cubic AgCa3O4 (Pm-3m) was studied in r²SCAN, where its atomic volume equals 13.3 Å3/atom.

In experiments on ZnMoO4 (P-1), the volume is 14.27 Å³/atom (diffraction). Within HSE, monoclinic zinc molybdate (C2/m) is found to have an atomic volume of 13.6 Å3/atom.

When Na2Te2O5 (C2/c) is measured, the volume is 15.02 Å³/atom (diffraction). Within r²SCAN, monoclinic sodium ditellurite (C2/c) is found to have an atomic volume of 15.2 Å3/atom.

Within r2SCAN+rVV10, tetragonal ZrAg4Se4 (I-42m) is found to have an atomic volume of 25.5 Å3/atom.

Within r2SCANh, pyrochlore lutetium stannate is found to have an atomic volume of 12.3 Å3/atom.

monoclinic AgSbTe (C2/m) was studied in rev-vdW-DF2, where its atomic volume equals 30.4 Å3/atom.

When Bi2P4O13 (C2/c) is measured, the volume is 13.81 Å³/atom (diffraction). Within HSE, monoclinic Bi2P4O13 (C2/c) is found to have an atomic volume of 14.2 Å3/atom.

tetragonal VScGe (I4/mmm) was studied in r2SCAN+rVV10, where its atomic volume equals 17.6 Å3/atom.